Calculated properties

Calculations on fluorite CeO2 (on the r2SCAN structure) with HSE06 (remark: on the structure from r²SCAN, of the electrons alone, at long wavelengths) yield a RI of 2.39 and a birefringence Δn of 0.000. When CeO2 (Fm-3m) is measured, the refractive index is 2.18 (at 550 nm).
Calculations on monoclinic Ga2O3 with HSE06+D3 (remark: of the electrons alone, at long wavelengths) yield a RI of 1.89 and a birefringence Δn of 0.0356. As measured, Ga2O3 (C2/m) has a refractive index of 1.84 (single crystal, at 980 nm, lower of two values).
With r2SCAN, we obtain for rock-salt CaSe (on the r2SCAN+D4 structure) (remark: of the electrons alone, at long wavelengths) a RI of 2.26 and a birefringence Δn of 0.000. When it is measured, the refractive index is 2.274 (B1, at 589 nm).
Calculations on CdGeP2 chalcopyrite with HSE06 (remark: of the electrons alone, at long wavelengths) yield a RI of 3.14 and a birefringence Δn of 0.0155. In the lab, CdGeP2 (I-42d) shows a refractive index of 3.15 (chalcopyrite, at 10600 nm) and a size of the birefringence of 0.0551 (at 850 nm, optically positive, prism).
Calculations on cubic BaSnO3 in Pm-3m, no. 221 with revPBE+D3 (remark: of the electrons alone, at long wavelengths) yield a RI of 2.23 and a birefringence Δn of 0.000. When BaSnO3 (Pm-3m) is measured, the refractive index is 2.35 (cubic perovskite, single crystal, at 355 nm).
Calculations on hexagonal perovskite Ba3MgSb2O9 with HSEsol (remark: of the electrons alone, at long wavelengths) yield a RI of 1.90 and a birefringence Δn of 0.0258.
With r2SCANh, we obtain for grossular (Ca3Al2Si3O12) (remark: of the electrons alone, at long wavelengths) a RI of 1.73 and a birefringence Δn of 0.000. Measurements on it find a refractive index of 1.734 (grossular, at 589 nm, synthetic).
Calculations on scheelite-type CaMoO4 in I41/a, no. 88 with r2SCAN0 (remark: of the electrons alone, at long wavelengths) yield a RI of 1.85 and a birefringence Δn of 0.000617. Experiment gives it a refractive index of 1.97 (powellite, at 589 nm, anisotropic crystal) and a size of the birefringence of 0.011 (powellite, at 589 nm).
Calculations on orthorhombic BaTm2ZnO5 in Pnma, no. 62 with HSE06+D3 (remark: of the electrons alone, at long wavelengths) yield a RI of 1.99 and a birefringence Δn of 0.0136.
With HSEsol, we obtain for magnesite (MgCO3) in R-3c, no. 167 (remark: of the electrons alone, at long wavelengths) a RI of 1.63 and a birefringence Δn of 0.171. In experiments on it, the refractive index is 1.65 (magnesite, orientation-averaged, visible, relative to air) and the size of the birefringence is 0.191 (magnesite, at 589 nm).
Calculations on beta-LiGaO2 with r2SCAN+D3 (remark: of the electrons alone, at long wavelengths) yield a RI of 1.76 and a birefringence Δn of 0.0313. As measured, it has a refractive index of 1.7604 (single crystal, at 660 nm, greatest principal value).
Calculations on zinc-blende CuI (on the r2SCAN+rVV10 structure) with r2SCAN+rVV10 with independent particles and HSE06's gap, at long wavelengths yield a RI of 2.31 and a birefringence Δn of 0.000. When it is measured, the refractive index is 2.346 (at 589 nm, 298 K).
Calculations on monoclinic Ba3V4O13 in C2/c, no. 15 with HSE06+D3 (remark: of the electrons alone, at long wavelengths) yield a RI of 1.79 and a birefringence Δn of 0.0460.
Calculations on cubic NiO with PBE+U (remark: of the electrons alone, at long wavelengths) yield a RI of 2.36 and a birefringence Δn of 0.000. Measurements on it find a refractive index of 2.37 (at 671 nm) and a size of the birefringence of 0.003 (at 590 nm, thin layer, single antiferromagnetic domain below Néel temperature, optic axis [111], approximate).
Calculations on monoclinic CaV2O6 in C2/m, no. 12 with RPBE (remark: it relaxed far from the starting structure; of the electrons alone, at long wavelengths) yield a RI of 1.91 and a birefringence Δn of 0.328.
With B3LYP, we obtain for B1 RbCl (remark: of the electrons alone, at long wavelengths) a RI of 1.47 and a birefringence Δn of 0.000. Experimentally, it has a refractive index of 1.5 (at 488 nm).
Calculations on brown phase BaNd2CuO5 (on the r2SCAN structure) with HSE06 (remark: on the structure from r²SCAN, of the electrons alone, at long wavelengths) yield a RI of 2.11 and a birefringence Δn of 0.0240.
Calculations on spinel CoCr2O4 with B3LYP (remark: of the electrons alone, at long wavelengths) yield a RI of 2.21 and a birefringence Δn of 0.000.
With PBEsol, we obtain for β-GaS in P63/mmc (on the r2SCAN+rVV10 structure) (remark: on the structure from r²SCAN+rVV10, of the electrons alone, at long wavelengths) a RI of 2.54 and a birefringence Δn of 0.351. As measured, it has a refractive index of 2.715 (at 633 nm).
With r2SCAN+D3, we obtain for orthorhombic I in Cmce (remark: of the electrons alone, at long wavelengths) a RI of 3.19 and a birefringence Δn of 2.52. Experiment gives it a refractive index of 3.34 (at 1800 nm).
With HSE06, we obtain for double perovskite La2MgTiO6 (remark: of the electrons alone, at long wavelengths) a RI of 2.11 and a birefringence Δn of 0.0313.
Calculations on scheelite-type BaWO4 with PBE+U (remark: of the electrons alone, at long wavelengths) yield a RI of 1.84 and a birefringence Δn of 0.00268. Experimentally, it has a refractive index of 1.84 (tetragonal, at 1064 nm).
Calculations on CoBr2 in P-3m1 (on the r2SCAN+U+rVV10 structure) with r2SCAN+U+rVV10 with independent particles and HSE06's gap, at 589 nm yield a RI of 2.09 and a birefringence Δn of 0.0704.
With r2SCANh, we obtain for Y3Ga5O12 in Ia-3d (remark: of the electrons alone, at long wavelengths) a RI of 1.92 and a birefringence Δn of 0.000. Measurements on it find a refractive index of 1.93 (single crystal, at 633 nm).